Hf4TaNb3N8 (Pm, monoclinic), Zr at the Hf position (ZrHf) (site 3 of 4), 1 in 8 by r²SCAN → near-Fermi-level density of states (DOS, window half-width ≈ 0.4 eV) 0.254 states/eV per atom
tetragonal ZnV2O4 by r²SCAN → near-Fermi-level density of states (DOS, window half-width ≈ 0.4 eV) 0.455 states/eV per atom, maximum local spin moment 1.553 Bohr magnetons; vs experiment: ordered moment 0.65 μB (for V, 1.8 K, neutron powder diffraction)
NbW3Al2N6 (R3) by LDA → near-Fermi-level density of states (DOS, window half-width ≈ 0.4 eV) 0.413 states/eV per atom
YRuIrSi2 (I-4m2, tetragonal), Pd at the Ru position (PdRu), 11.1% Pd by HISS → near-Fermi-level density of states (DOS, window half-width ≈ 0.4 eV) 0.253 states/eV per atom
Hf4Pd (I4/mmm, tetragonal), Nb at the Hf position (NbHf) (13-fold site), 1 in 20 by GGA-PBEsol → near-Fermi-level density of states (DOS, window half-width ≈ 0.4 eV) 1.007 states/eV per atom
Ag5InSn (P4/mmm, tetragonal), Sb at the Sn position (SbSn), 1 in 4 by GGA-PBEsol → near-Fermi-level density of states (DOS, window half-width ≈ 0.4 eV) 0.336 states/eV per atom
Ba3Ga4Si2 (C2/m, monoclinic), Ge at the Si position (GeSi), 1 in 6 by SOGGA → near-Fermi-level density of states (DOS, window half-width ≈ 0.4 eV) 0.504 states/eV per atom
Sr2ZnGa4Ge3 (P-4m2), neutral Ge-on-Ga antisite (site 1 of 3), 40-atom cell by r²SCAN → near-Fermi-level density of states (DOS, window half-width ≈ 0.4 eV) 0.260 states/eV per atom
Pd3Au2Al (C2/m, monoclinic) by HSE12s → near-Fermi-level density of states (DOS, window half-width ≈ 0.4 eV) 0.219 states/eV per atom
TiSn3S4Te4 (C2/m), Cl substituting for S, 1 in 12 by LDA → near-Fermi-level density of states (DOS, window half-width ≈ 0.4 eV) 0.417 states/eV per atom
Ru2CoAl3 (P4/nmm) by GAM → near-Fermi-level density of states (DOS, window half-width ≈ 0.4 eV) 0.750 states/eV per atom
La3Pt4Cd4 (Immm) by r²SCAN → near-Fermi-level density of states (DOS, window half-width ≈ 0.4 eV) 0.522 states/eV per atom